compound; space group; system; method; remark; result; measured
clinopyroxene NaTiSi2O6; -; +1.5% uniaxial strain along [100]; DFT-PBE; -; "unit cell dimension a 10.08 Å; lattice parameter b 8.778 Å; lattice parameter c 5.318 Å; crystal density 3.285 g/cm³; mean NN distance 1.748 Å; shortest bond length from Ti to its first coordination sphere 1.996 Å"; NaTiSi2O6 (C2/c): a = 9.692, b = 8.874, c = 5.301 Å (single crystal, single-crystal X-ray diffraction, on the paper's own axes)
CsCuTiN2; P-4m2, no. 115; -; PET-MAD-S 1.6 (machine-learned potential); -; average volume per atom 18 Å3/atom; -
VOBr; -; 2D sheet, +1.5% biaxial strain in its plane; DFT-r2SCAN; -; EA 5.4 eV; -
GeTiO3; R-3, no. 148; -3% biaxial strain in the (0001) plane; vdW-DF2; -; "hole effective mass (harmonic mean over directions) 0.749 m_0; energy difference ΔE with respect to the unstrained lattice 17.40 meV/atom; average of the two in-plane principal stresses (tension taken as positive) -6.455 GPa"; -
ordered Sb2Se2.5S0.5; -; 2D sheet, +0.8% uniaxial strain in its plane, at right angles to a shortest lattice vector; PBE0@PBE; -; EA 4.2 eV; -
Ge4SSe2Te; Pm, no. 6; -; DFT (LDA); -; hole effective mass (harmonic mean over directions) 0.550 m_0; -
GaFeO3; R32, no. 155; -1.2% biaxial strain in the (11-20) plane; optB88-vdW; not the ground state; largest atomic spin magnetic moment 4.060 Bohr magnetons; unstrained GaFeO3 (Pc2_1n, Pna21): ordered moment = 4.5 μB (for Fe, Fe2 site)
Ba3ZrTi2O9; P4/mmm, no. 123; +1.5% biaxial strain in the (100) plane; SevenNet-0 (machine-learned potential); -; "energy difference ΔE with respect to the unstrained lattice 5.770 meV/atom; average of the two in-plane principal stresses (tension taken as positive) 4.312 GPa"; -
MoSeTe; P-6m2, no. 187; -; rVV10; -; lowest zone-center optical phonon frequency (negative if imaginary) 23.48 cm^-1; -
Li2NiOF2; P4/nmm, no. 129; -; DFT-r2SCAN; -; largest atomic spin magnetic moment 1.610 Bohr magnetons; -
RuIr; R-3m, no. 166; +1.2% shear strain between [0001] and [1-100]; DFT-r2SCAN; -; "mean NN distance 2.694 Å; shortest bond length from Ir to its first coordination sphere 2.694 Å; distance from Ir to its farthest first-shell neighbor 2.717 Å"; -
Ni2Cu3; C2/m, no. 12; -2% uniaxial strain along [100]; DFT-r2SCAN; -; calculated E_g 0.0 eV; -
NiAl5; C2/m, no. 12; -4.5% uniaxial strain along [100], other dimensions held; EAM (force field); -; "energy difference ΔE with respect to the unstrained lattice 17.41 meV/atom; σ_uniaxial (tensile > 0) -8.878 GPa"; -
CuAsPCl; P3m1, no. 156; -; DFT (LDA); -; "Hill-averaged shear modulus G_H 19.15 GPa; aggregate Young's modulus Y (VRH) 51.21 GPa; elastic modulus C11 105.5 GPa; elastic modulus C12 39.75 GPa; elastic modulus C13 35.80 GPa"; -
Hf2ZrNb2N5; R-3m, no. 166; -; MACE-MPA-0 (machine-learned potential); without LO-TO splitting; ω_max(Γ) 495 cm^-1; -
orthorhombic MgSiN2; Pna21, no. 33; -1.2% biaxial strain in the (010) plane; PET-OMat-S (machine-learned potential); -; "energy difference ΔE with respect to the unstrained lattice 2.589 meV/atom; average of the two in-plane principal stresses (tension taken as positive) -3.181 GPa"; -
Ag3CuAl8; C222, no. 21; -; DFT-PBE; -; average volume per atom 17 Å3/atom; -
Mg2TiGeO6; R3; -1% biaxial strain in the (0001) plane; rigid-ion Morse (force field); -; average volume per atom 10 Å3/atom; -
NiAs-type AuSn; -; -; LAK; -; calculated E_g 0.0 eV; band gap = 0 eV (B8_1, a metal, no gap)
MoP2; C2/m, no. 12; -; DFT-PBEsol; -; "crystal density 6.101 g/cm³; mean NN distance 2.383 Å; unit cell dimension a 8.451 Å; lattice parameter b 3.126 Å; lattice parameter c 7.452 Å; β (conventional cell) 119.2 degrees"; c = 7.472 Å (X-ray diffraction, on the paper's own axes)
Mg2Zn5O7; Cm, no. 8; -; rigid-ion Morse (force field); -; lowest zone-center optical phonon frequency (negative if imaginary) 82.72 cm^-1; -
ordered In0.5Ga1.5O3; Pc, no. 7; -; DFT-PBEsol; -; mean distance between the gallium site and the 6 closest atoms 2.021 Å; -
orthorhombic perovskite YGaO3; -; -; DFT-r2SCAN; -; "crystal density 6.224 g/cm³; mean NN distance 2.035 Å; unit cell dimension a 5.544 Å; lattice parameter b 7.558 Å; lattice parameter c 5.263 Å; mean distance between the yttrium site and the 6 closest atoms 2.343 Å"; -
cubic pyrochlore Pb2Ta2O7; -; -; MACE-MPA-0 (machine-learned potential); -; formation energy from the elements -2.4 eV atom⁻¹; -